Simulation summary

DFT-r2SCAN run on Li10Hf2MoN8 (P21/m) finished: calculated electronic band gap = 2.16 eV
DFT-r2SCAN run on NaGeBr3 (R-3) finished: calculated electronic band gap = 3.59 eV
r2SCAN+rVV10 run on K2MoO2S2 (potassium dithiomolybdate) (C2/c) finished: calculated electronic band gap = 2.19 eV
DFT-HSE06 run on SrLuTcH6 (F-43m) finished: calculated electronic band gap = 3.21 eV
DFT-HSE06 run on Sm2O2Se (P-3m1) (remark: 4f levels left out) finished: calculated electronic band gap = 3.12 eV
DFT-HSE06 run on KLi(NO3)2 (P-4) finished: calculated electronic band gap = 5.31 eV
DD-r2SCANH with spin-orbit coupling run on Sr3CaNb2O9 (P-3c1) finished: calculated electronic band gap = 5.61 eV
DFT-r2SCAN run on CsGaGe2O6 (C2221) finished: calculated electronic band gap = 4.03 eV
DFT-HSE06 run on Hg2Ti2O(PO4)2 (I4/m) finished: calculated electronic band gap = 2.14 eV
r2SCAN+rVV10 run on In4TeSe5 (P1) finished: calculated electronic band gap = 1.06 eV
GW (G0W0@r2SCAN) run on K2NaInP2 (Ibam) finished: calculated electronic band gap = 2.23 eV
DD-r2SCANH with spin-orbit coupling run on Ba4BN3H2 (R-3m) finished: calculated electronic band gap = 2.88 eV
r2SCAN+rVV10 run on SrPt2As2 (I4/mmm) finished: calculated electronic band gap = 0.00 eV [experimental value: SrPt2As2 (incommensurate orthorhombic variant of CaBe2Ge2 type): band gap 0 eV (a metal, no gap)]
DD-r2SCANH run on CaMgSi2P4 (I-4) finished: calculated electronic band gap = 2.12 eV
DFT-r2SCAN run on Heusler Rh2MnSn finished: calculated electronic band gap = 0.00 eV
DFT-HSE06 run on Ge4Si (I41/a) finished: calculated electronic band gap = 1.05 eV [experimental value: Ge0.8Si0.2 (diamond, random alloy, Fd-3m): band gap 0.85 eV (300 K)]
GW (G0W0@r2SCAN) run on K2MgCdP2 (Ibam), start: r²SCAN finished: calculated electronic band gap = 2.19 eV
an optimally tuned hybrid with spin-orbit coupling run on Sr2GaSbO6 (I4/m) finished: calculated electronic band gap = 4.14 eV [experimental value: band gap 3.83 eV (B-site ordered tetragonal double perovskite, powder, 300 K, diffuse reflectance)]
DFT-HSE06 run on ZnBeSe2 (Cm) finished: calculated electronic band gap = 3.41 eV
DFT-r2SCAN run on LiCuCN2 (Pccm) finished: calculated electronic band gap = 2.38 eV
DFT-HSE06 run on WS2 (tungsten disulfide) (R-3m) finished: calculated electronic band gap = 1.77 eV [experimental value: WS2 (2H): band gap 1.4 eV (indirect, bulk)]
DFT-HSE06 run on Ca2PCl (R-3m) finished: calculated electronic band gap = 2.22 eV
DFT-r2SCAN run on Ga6S7 (P3m1) finished: calculated electronic band gap = 1.81 eV
r2SCAN+rVV10 run on RuSn2 (I4/mcm) finished: calculated electronic band gap = 0.00 eV